Simulation summary

Compound & Space group & System & Theory & Remark & E_f [eV per atom] & expt. \\
\hline
ZnSiP2 & Aem2, #39 & - & GGA-PBEsol & - & -0.3 & ZnSiP2 (I-42d): formation enthalpy = -123.9 kJ/mol \\
AgCo3Al4 & P4/mmm, #123 & - & MS-B86bl & - & -0.5 & - \\
CrTi2HfC2N2 & Cm, #8 & ordered, space group Cm, 54% unlike pairs & GGA-PBEsol & - & -1.1 & - \\
PtAl4Ge & P4/mmm, #123 & - & BEEF-vdW & - & -0.4 & - \\
SiSb4Se7 & P-3m1, #164 & - & GGA-PBEsol & doubtful: it includes the strain energy of another functional's geometry & -0.2 & - \\
Mg2HfTiIr2Zn2 & P-4m2 & - & r2SCAN+SOC & - & -0.5 & - \\
Mn5PtCo6 & Cmmm, #65 & - & MACE-MPA-0 (machine-learned potential) & - & 0.0 & - \\
LaZnGa & Imm2, #44 & - & rev-vdW-DF2 & doubtful: it includes the strain energy of another functional's geometry & -0.6 & - \\
PtNiCu2Al6 & P3m1, #156 & - & MACE-MPA-0 (machine-learned potential) & - & -0.5 & - \\
La2LuSn2 & Immm, #71 & - & r2SCAN+D3(BJ)-ATM & - & -0.8 & - \\
ordered Sn0.45Ge0.15Si0.4 & C2, #5 & - & PBEsol+D3 & doubtful: it includes the strain energy of another functional's geometry & 0.1 & - \\
MnFe9CoPt & I4/mmm, #139 & ordered, space group I4/mmm, 0% unlike pairs & BEEF-vdW & doubtful: it includes the strain energy of another functional's geometry & 0.0 & - \\
Fe2PtMn2Ni2 & C2/m, #12 & - & GGA-PBEsol & - & 0.0 & - \\
BeMn2Se2Te & P3m1, #156 & - & r²SCAN & not the ground state & -0.8 & - \\
BaSrZn6In & P-3m1 & P-3m1 order with 0% unlike pairs & GGA-PBEsol & - & -0.2 & - \\
La6ZrNbBi10 & P-31m, #162 & - & PET-OMAD-S (machine-learned potential) & - & -0.7 & - \\
PdPt2SbTe & P2_1/m, #11 & - & HSE & doubtful: it includes the strain energy of another functional's geometry & -0.4 & - \\
MoCoSi & Pnma, #62 & - & HSE & - & -0.3 & - \\
Pd4CoNiIn6 & I4/mmm, #139 & - & SevenNet-0 (machine-learned potential) & - & -0.3 & - \\
AgSbO2 & R-3m, #166 & - & MS0 & - & -0.3 & - \\
Ti3WCu3 & R3m, #160 & - & SevenNet-0 (machine-learned potential) & doubtful: it relaxed to a cell whose proportions differ from the given one's by over 8% & 0.0 & - \\
MoMg6 & Fm-3m, #225 & - & MS-PBEl & - & 0.3 & - \\
PtSn & Pm-3m, #221 & - & DFT-LDA & doubtful: it includes the strain energy of another functional's geometry & -0.2 & PtSn (P63/mmc): formation enthalpy = -117.2 kJ/mol (298 K, direct calorimetry) \\
Fe7Au9 & I4/mmm, #139 & - & r²SCAN & not the ground state & 0.2 & - \\